At the HSE06 hybrid DFT level, polar Pca2₁ Hf0.5Zr0.5O2 containing Cr on 18.8% of cation sites together with compensating O-site vacancies on 4.69% of O sites (zero external stress, random alloy modelled by one Hf13Zr13Cr6O61 SQS) (remark: not checked against measurements) shows a unit-cell dimension a of 5.208 Å, a lattice constant b of 5.028 Å and a c of 5.059 Å.

At the HSE06 hybrid DFT level, wurtzite-structure ZnO with 4.17% of its cation sites occupied by Be (zero external stress, random alloy modelled by one Zn46Be2O48 SQS) (remark: not checked against measurements) shows a unit-cell dimension a of 3.224 Å and a c of 5.184 Å.

At the r2SCAN+rVV10 level, zinc blende AlN with B on 8.33% of the cation sites (stress-free, one quasi-random Al44B4N48 cell) (remark: not checked against measurements) shows a unit-cell dimension a of 4.306 Å.

At the r2SCAN+rVV10 level, rutile-type TiO2 with 1 substitutional Zn on the Ti sublattice and 1 vacancy on the O sublattice per 16-formula-unit cell (most stable ordering identified (Cm), optimized at zero stress, undistorted rutile axes labeled so that a ≤ b) (remark: not checked against measurements) shows a length of lattice vector a of 4.595 Å, a lattice parameter b of 4.595 Å, a lattice constant c of 2.959 Å, a V/Z of 31.23 Å^3 and a largest deviation of α, β or γ from 90° of 0.9 degrees.

At the DFT (PBEsol) level, Sc,Ta-codoped polar orthorhombic Hf0.5Zr0.5O2 (Pca2₁) with 12.5% Sc and 12.5% Ta on the cation sites (zero external stress, random alloy modelled by one Hf12Zr12Sc4Ta4O64 SQS) (remark: not checked against measurements) shows a unit-cell dimension a of 5.222 Å, a lattice constant b of 5.005 Å and a c of 5.035 Å.

According to DFT-LDA, layered hexagonal (held flat) Al0.75Sc0.25N with P on 8.33% of the anion sites (stress-free, one quasi-random Al36Sc12P4N44 cell) (remark: not checked against measurements) has a unit-cell dimension a of 3.425 Å and a c of 4.336 Å.

According to DFT (PBEsol), rock salt-type AlN:Zn,V (8.33% Zn, 4.17% V, relative to all cations) (zero external stress, random alloy modelled by one Al42Zn4V2N48 SQS) (remark: not checked against measurements) has a unit-cell dimension a of 4.076 Å.

According to DFT-LDA, GdScO3 perovskite ((001)-oriented film under -3% biaxial strain, space group P21/m, pseudocubic setting with a ≤ b) (remark: not checked against measurements) has a length of lattice vector a of 3.787 Å, a lattice parameter b of 3.787 Å, a lattice constant c of 4.022 Å, a V/Z of 57.60 Å^3, a mean octahedron–anion–octahedron bond angle of 141.0 degrees and a largest deviation of α, β or γ from 90° of 3.0 degrees.

According to r2SCAN meta-GGA, cubic AuLi2Sb (F-43m) (remark: the lattice has imaginary phonons at 295 K in one or more functionals) has a length of lattice vector a of 6.554 Å. Experiment gives it a = 6.441 Å (ordered Zintl phase).

At the r2SCAN meta-GGA level, polar orthorhombic (Pca21) HfO2 with Sc on 12.5% of the cation sites and compensating vacancies on 3.12% of the O sites ((001) film at +2% biaxial strain, one quasi-random Hf28Sc4O62 cell) (remark: not checked against measurements) shows a unit-cell dimension a of 5.325 Å, a lattice constant b of 5.141 Å and a c of 5.016 Å.

At the r2SCAN+rVV10 level, Ca-doped anatase TiO2 with 2 Ca substituting for Ti and 2 oxygen vacancies per 8 formula units (most stable of the configurations tested, unstressed P-1 structure, axes as in ideal anatase with a ≤ b) (remark: not checked against measurements; the anatase cell is probably only metastable; the anatase cell is partly reconstructed) shows a length of lattice vector a of 3.615 Å, a lattice parameter b of 3.978 Å, a lattice constant c of 10.607 Å, a V/Z of 38.07 Å^3 and a largest deviation of α, β or γ from 90° of 2.1 degrees.

At the DFT-LDA level, nonpolar layered hexagonal Al0.75Sc0.25N in which the layers are held flat, calcium substitutes for 6.25% of the cations and 2.08% of the nitrogen sites are left empty to compensate (zero external stress, random alloy modelled by one Al33Sc12Ca3N47 SQS) (remark: not checked against measurements) shows a unit-cell dimension a of 3.419 Å and a c of 4.249 Å.

According to DFT (PBEsol), wurtzite AlN with Ca on 8.33% of the cation sites and Ti on 8.33% of the cation sites ((0001) film at +3% biaxial strain, one quasi-random Al40Ca4Ti4N48 cell) (remark: not checked against measurements) has a unit-cell dimension a of 3.283 Å and a c of 4.877 Å.

According to r2SCAN meta-GGA, GaN in the flat-layer P6_3/mmc-type hexagonal structure (planarity imposed), 25% of cation sites occupied by Sc (lattice-matched in plane to wurtzite (0001), biaxially strained by +3%, one SQS supercell (Ga36Sc12N48)) (remark: not checked against measurements) has a unit-cell dimension a of 3.371 Å and a c of 4.688 Å.

According to r2SCAN+rVV10, wurtzite-structure AlN with 4.17% of its cation sites occupied by B ((0001)-oriented film at -3% biaxial strain, single Al46B2N48 special quasirandom structure) (remark: not checked against measurements) has a unit-cell dimension a of 2.990 Å and a c of 5.018 Å.

According to r2SCAN+rVV10, cubic zinc-blende AlN with 25% of the cations substituted by Mg and 25% by Hf (zero external stress, random alloy modelled by one Al24Mg12Hf12N48 SQS) (remark: not checked against measurements) has a unit-cell dimension a of 4.588 Å.

According to DFT-LDA, polar Pca2₁ ZrO2 containing Ni on 6.25% of cation sites together with compensating O-site vacancies on 3.12% of O sites (zero external stress, random alloy modelled by one Zr30Ni2O62 SQS) (remark: not checked against measurements) has a unit-cell dimension a of 5.182 Å, a lattice constant b of 5.014 Å and a c of 5.042 Å.

According to HSE06 hybrid DFT, wurtzite-structure Al0.67Sc0.33N with 8.33% of its cation sites occupied by La (zero external stress, random alloy modelled by one Al28Sc16La4N48 SQS) (remark: not checked against measurements) has a unit-cell dimension a of 3.332 Å and a c of 5.097 Å.

At the r2SCAN+rVV10 level, Ce-doped wurtzite Zn0.67Mg0.33O with Ce on 2.08% of cation sites and charge-compensating vacancies on 2.08% of cation sites (zero external stress, random alloy modelled by one Zn30Mg16CeO48 SQS) (remark: not checked against measurements) shows a unit-cell dimension a of 3.235 Å and a c of 5.184 Å.

According to DFT-LDA, AlN in the flat-layer P6_3/mmc-type hexagonal structure (planarity imposed), 33.3% of cation sites occupied by Gd (zero external stress, random alloy modelled by one Al32Gd16N48 SQS) (remark: not checked against measurements) has a unit-cell dimension a of 3.514 Å and a c of 4.555 Å.

According to DFT-LDA, a SrTiO3–LaAlO3 perovskite superlattice with (111) orientation (period of 2 + 2 cation planes, relaxed to zero stress, space group P1, axes apc ≤ bpc ≤ cpc) (remark: not checked against measurements; functionals give different space groups) has a length of lattice vector a of 3.799 Å, a lattice parameter b of 3.804 Å, a lattice constant c of 3.805 Å, a V/Z of 54.99 Å^3, a mean octahedron–anion–octahedron bond angle of 168.9 degrees and a largest deviation of α, β or γ from 90° of 0.1 degrees.

According to HSE06 hybrid DFT, wurtzite AlN with Be on 16.7% of the cation sites and Ge on 16.7% of the cation sites (stress-free, one quasi-random Al32Be8Ge8N48 cell) (remark: not checked against measurements) has a unit-cell dimension a of 3.066 Å and a c of 4.928 Å.

At the r2SCAN meta-GGA level, LuIr2 (Fd-3m) shows a length of lattice vector a of 7.464 Å. Experimentally, it has a = 7.46 Å (diffraction).

At the DFT (PBEsol) level, substoichiometric polar Pca2_1 HfO2 with uncompensated oxygen vacancies occupying 3.12% of the O sublattice (-2% biaxially strained (111) film, modeled with a cell of Hf32O62) (remark: not checked against measurements) shows a unit-cell dimension a of 5.178 Å, a lattice constant b of 4.976 Å and a c of 4.989 Å.